Within r2SCAN+rVV10, Bi2HfMg in #166 is found to have an E_form of -0.14 eV per atom. Cd2Na4CS2 in #123 was studied in r2SCAN meta-GGA, where its E_form equals -0.17 eV per atom. Hf2MgO5 in #63 was studied in TPSS (remark: doubtful: it includes the strain energy of another functional's geometry), where its E_form equals -3.38 eV per atom. Within AM05, FeRu in R-3m (remark: not the ground state) is found to have an E_form of 0.17 eV per atom. L12 InPt3 in #221 was studied in PET-OMat-S (machine-learned potential), where its E_form equals -0.37 eV per atom. Within PET-MAD-S 1.6 (machine-learned potential), WGeSi in #107 is found to have an E_form of -0.07 eV per atom. Sc2GaN3 in #139 was studied in PET-MAD-S 1.6 (machine-learned potential), where its E_form equals -1.51 eV per atom. Within GGA-PBE, MnNiPI in P3m1 is found to have an E_form of -0.10 eV per atom. Within optB86b-vdW, CoTi in Pm-3m is found to have an E_form of -0.42 eV per atom. When it is measured, the formation enthalpy is -82.6 kJ/mol (298 K, direct synthesis calorimetry). TlSbSTe in #25 was studied in rVV10, where its E_form equals -0.15 eV per atom. LiAu3MnBe3 in #146 was studied in GGA-PBE (remark: doubtful: it includes the strain energy of another functional's geometry), where its E_form equals -0.08 eV per atom. Al2Ga2GeO8 in #8 was studied in SevenNet-l3i5 (machine-learned potential), where its E_form equals -2.25 eV per atom. Within GGA-PBE, NiTaSi2 in #31 is found to have an E_form of -0.32 eV per atom. Within PET-OMat-S+D3(BJ) (machine-learned potential), CaMg2PBi in #156 is found to have an E_form of -0.69 eV per atom. Ga4TeSe2S in #8 was studied in GGA-PBE, where its E_form equals -0.38 eV per atom. Within RPBE, CrAuTe2 in #164 (remark: not the ground state; doubtful: it includes the strain energy of another functional's geometry) is found to have an E_form of -0.05 eV per atom. Within GGA-PBE, RuNb in #166 (remark: doubtful: it includes the strain energy of another functional's geometry) is found to have an E_form of 0.06 eV per atom. Sn2PbBaO6 in #38 was studied in GGA-PBEsol, where its E_form equals -1.91 eV per atom. Within GGA-PBEsol, a two-dimensional structure of GaBiS3 is found to have an E_form of -0.41 eV per atom. SbVSe4 in #187 was studied in PET-OMat-S (machine-learned potential) (remark: doubtful: it includes the strain energy of another functional's geometry), where its E_form equals -0.24 eV per atom. Within PBE+U, CrNaAs2O7 in #4 is found to have an E_form of -1.95 eV per atom. Hg5S3Se2 in #160 was studied in MACE-MPA-0 (machine-learned potential), where its E_form equals -0.16 eV per atom. Within GGA-PBEsol, NiPdIr2Ge4 in #6 is found to have an E_form of -0.40 eV per atom. Within GGA-PBEsol, InAl3Zn2Se8 in #5 is found to have an E_form of -0.73 eV per atom.